Computed values

## InGa2AsSb2 in Cm, (0 1 0) face, 8.6 Å film
GAM results
electron affinity (EA): 3.71 eV

## KNa2P in Fm-3m, (1 1 0) face, 7.6 Å film
SCAN+rVV10 results
electron affinity (EA): 2.79 eV

## CdS in Pmmn, (010) surface, 19.1 Å film
SCAN results
electron affinity (EA): 4.41 eV
experiment: CdS (P63mc): electron affinity 4.8 eV (single crystal, photoemission)

## W3Te4 in R-3, (0001) surface, 7.8 Å film
r2SCAN results
electron affinity (EA): 4.54 eV

## HfSnSSe3, sheet
PBEsol results
electron affinity (EA): 5.42 eV

## Cu2ZnBr4 in I-42m, (1 0 1) face, 14.9 Å film
PBEsol results
electron affinity (EA): 4.00 eV

## alpha-BaCu2S2, (0 0 1) face, 5.1 Å film
HSE06 results
electron affinity (EA): 2.70 eV

## ordered Sn0.25Ge0.75Se0.75Te0.25 in R3m, (11-20) face, 6.1 Å film
HSE06 results
electron affinity (EA): 4.08 eV

## InSbSe3 in P3m1, two-dimensional (2D) nanosheet, 1 layer
r2SCAN+D3(BJ)-ATM results
remark: doubtful
electron affinity (EA): 4.45 eV

## In2Te3 in C2/m, sheet, 1 layer
LDA results
electron affinity (EA): 4.39 eV

## Y2Sc4Sn3O2 in I4/mmm, (101) surface, 8.5 Å film
r2SCAN+D3(BJ) results
electron affinity (EA): 2.86 eV

## ordered Mg0.2Cd0.8S in I-4m2, (1 0 0) face, 4.1 Å film
PBEsol results
electron affinity (EA): 3.82 eV

## ordered Cd0.2Zn0.8Se0.2Te0.8 in Imm2, (1 0 0) face, 8.6 Å film
HSEsol results
electron affinity (EA): 3.42 eV

## BaSe2S in P-421m, (1 0 0) face, 10.6 Å film
PBEsol results
electron affinity (EA): 3.94 eV

## Y2SSeH2 in P-3m1, (11-20) face, 3.8 Å film
HSE06 results
electron affinity (EA): 4.00 eV

## Sc2Zr2O7 in C2/m, (010) surface, 13.3 Å film
PBEsol results
electron affinity (EA): 2.92 eV

## Ge2SeTe in Pmc21, sheet, 3 layers
HSE06 results
remark: doubtful: the cells may differ in a second way, such as a distortion that only some of them made, so their differences needn't come from the stated change
electron affinity (EA): 3.51 eV

## VOF in P41212, (1 0 0) face, 9.2 Å film
HSE06 results
electron affinity (EA): 4.36 eV

## ordered Mg0.5Cd0.5Te in R3m, (11-20) face, 11.4 Å film
r2SCAN results
electron affinity (EA): 3.48 eV

## NaGaO2 in Pna21, (010) surface, 3.6 Å film
BEEF-vdW results
electron affinity (EA): 3.46 eV

## YTlSeTe in P-6m2, (11-20) surface, 6.3 Å film
PBEsol results
electron affinity (EA): 3.33 eV

## ordered Cd0.8Zn0.2O in R3m, (11-20) face, 7.0 Å film
HISS results
electron affinity (EA): 4.49 eV

## HfGeO4 in P-421m, (1 0 0) face, 11.6 Å film
TASK results
electron affinity (EA): 2.99 eV

## K4ZnSb2 in R-3m, (11-20) face, 14.8 Å film
HSE06 results
electron affinity (EA): 2.32 eV